Crystal, Space group, Case, Theory, Remark, Result, measured
tetragonal Mg₅Pd₄Pt, P4/mmm, applied [100]–[001] shear of +2.25%, DFT (r2SCAN), -, average nearest-neighbor distance ⟨dNN⟩ 2.705 angstrom; distance from palladium to the closest atom in its first coordination shell 2.703 angstrom; distance from Pd to its farthest first-shell neighbor 3.374 angstrom, -
orthorhombic Nb₁₅Co, Cmmm, -, PET-MAD-S 1.6 (machine-learned potential), -, V/N 17.6 Å^3/atom, -
Pb3Zn2Se2Te3, R3m, -, DFT (PBEsol), -, heat of formation -0.33 eV atom⁻¹, -
chalcopyrite magnesium germanium diarsenide, -, under 1 GPa pressure, DFT (PBEsol), -, reciprocal of the direction-averaged inverse hole effective mass 0.144 m_0, -
tetragonal V₂Ru, I4/mmm, -, RPA@PBEsol, doubtful: it includes the strain energy of another functional's geometry, heat of formation -0.34 eV atom⁻¹, -
tetragonal dizirconium silicide, I4/mcm, [001] axis strained uniaxially by -0.75%, rMS-RPBEl, -, V/N 19.4 Å^3/atom, unstrained Zr2Si (I4/mcm): volume 19.29 Å³/atom (diffraction)
Nb2CoIr, Pmn21, -3% biaxial strain in the (010) plane, DFT (PBEsol), -, V/N 15.1 Å^3/atom, -
tetragonal PtNi₄, I4/mmm, alternating spin-up and spin-down (100) planes, DFT (PBEsol), doubtful: a label or description may not fit the structure that was computed, mass density 12.50 g/cm³; average nearest-neighbor distance ⟨dNN⟩ 2.461 angstrom, -
rhombohedral Ca₂NiPdO₆, R3̄, "R3̄ ordering, 0% unlike pairs", hybrid DFT (HSE06), -, ΔE relative to the R3 configuration 6.167 meV per atom, -
orthorhombic Ta₂W₃N₅, Amm2, "+2% biaxial strain in (001), no Poisson relaxation", DFT (r2SCAN), -, DOS within ~0.2 eV of EF 0.412 states/eV per atom; elastic strain energy 23.05 meV per atom; ⟨σ∥⟩ (tension positive) 17.03 GPa, -
cubic Ba₂IrO₆, Fm3̄m, -, HISS, -, DOS within ~0.2 eV of EF 0.546 states/eV per atom, -
orthorhombic TaW₃Mo₄Ru₄Pt₄, Immm, -1.5% isotropic strain within the (001) plane, DFT (PBEsol), -, calculated Eg 0.00 eV, -
stannite Cu₂ZnSiTe₄, I4̄2m, +1.6% isotropic strain within the (001) plane, M06-HF, -, calculated Eg 5.71 eV, "unstrained Cu2ZnSiTe4 (tetragonal, I-42m): band gap 1.47 eV"
rhombohedral ZnAl₄As₄S, R3m, -1.2% isotropic strain within the (0001) plane, MS2, -, reciprocal of the direction-averaged inverse hole effective mass 0.364 m_0, -
tetragonal SrMg₂AlGe, I4mm, -, DFT (r2SCAN), -, heat of formation -0.36 eV atom⁻¹, -
rhombohedral Sn₂BiNbO₆, R3, [112̄0] axis strained uniaxially by +1.5%, LC-ωPBE, -, calculated lowest direct bandgap 7.970 eV, -
Ga2ZrO5, Cmcm, -, DFT (PBEsol), -, me* 0.38 m_0, -
tetragonal Mg₇NiO₈, P4/mmm, -, DFT (PBEsol), doubtful: two programs disagree under PBEsol, spin polarisation in the vicinity of the Fermi level -12.58 %, -
CoRh3P4S4, R3, -, DFT (PBEsol), -, heat of formation -0.79 eV atom⁻¹, -
trigonal Co₃Zn₂Si, P3̄m1, -, DFT (r2SCAN), -, V/N 11.0 Å^3/atom, -
orthorhombic Ag₂MgGeS₂Se₂, Fmm2, -, hybrid DFT (HSE06), -, mass density 4.572 g/cm³; average nearest-neighbor distance ⟨dNN⟩ 2.382 angstrom; cell length a 7.939 angstrom; unit-cell parameter b 8.151 angstrom; c-axis length 12.00 angstrom; average distance from the Mg site to its 4 nearest neighbors 2.551 angstrom, -
orthorhombic Pb₃ZnSSe₃, Amm2, -, DFT (r2SCAN), -, calculated Eg 0.79 eV, -
inverse Heusler Mn₂CoAl, -, -, DFT (r2SCAN), doubtful, V/N 13.0 Å^3/atom, -
tetragonal K₄Sn₄As₂BiSb, I4mm, -, PET-MAD-S 1.6 (machine-learned potential), -, V/N 35.5 Å^3/atom, -